Computed values

- BaMnOF4 (space group Fdd2): PBE+U largest local magnetic moment (spin contribution) 2.890 Bohr magnetons
- CoF2 (space group P4_2/mnm): DFT-r2SCAN (remark: not the ground state) largest local magnetic moment (spin contribution) 2.703 Bohr magnetons; vs observed: ordered moment 2.57 μB (rutile, powder, for Co, neutron diffraction)
- NaFe2S4 (space group P2/m): DFT-HSE06 largest local magnetic moment (spin contribution) 2.303 Bohr magnetons
- GdLaPd4 (space group F-43m): DFT-PBE largest local magnetic moment (spin contribution) 6.904 Bohr magnetons
- Nb4Mn5Fe3 (space group Amm2): DFT-PBE largest local magnetic moment (spin contribution) 1.200 Bohr magnetons
- rokühnite (H4FeO2Cl2), +1% biaxial strain in the (010) plane: DFT-HSE06 largest local magnetic moment (spin contribution) 3.410 Bohr magnetons
- hercynite (FeAl2O4): DFT-PBEsol largest local magnetic moment (spin contribution) 3.156 Bohr magnetons
- LaVO2S (space group P4/mmm): DFT-r2SCAN (remark: doubtful) largest local magnetic moment (spin contribution) 1.627 Bohr magnetons
- HfTi2MoO8 (space group Cmmm): DFT-PBEsol (remark: doubtful) largest local magnetic moment (spin contribution) 1.288 Bohr magnetons
- V2GeO4F2 (space group Pnma), +2% biaxial strain in the (100) plane, other dimensions held: DFT-PBEsol largest local magnetic moment (spin contribution) 1.466 Bohr magnetons, E(ε) − E(0) 5.931 meV per atom, average in-plane normal stress (+ tensile, − compressive) 4.102 GPa
- Gd4CdCoS8 (space group F-43m): PBE+U largest local magnetic moment (spin contribution) 6.870 Bohr magnetons
- Lu4CoNi2 (space group P-3): DFT-PBE largest local magnetic moment (spin contribution) 0.000 Bohr magnetons
- rutile-type VF2: RPBE largest local magnetic moment (spin contribution) 2.772 Bohr magnetons
- NiO (space group R-3m): DFT-PBE largest local magnetic moment (spin contribution) 1.350 Bohr magnetons; vs observed: ordered moment 2 μB (rhombohedral, for Ni, neutron diffraction)
- NiCrO4 (space group Cmcm), +1.6% biaxial strain in the (001) plane: DFT-PBE largest local magnetic moment (spin contribution) 1.515 Bohr magnetons
- Eu2AgCuAs2 (space group P-6m2): DFT-PBEsol largest local magnetic moment (spin contribution) 6.566 Bohr magnetons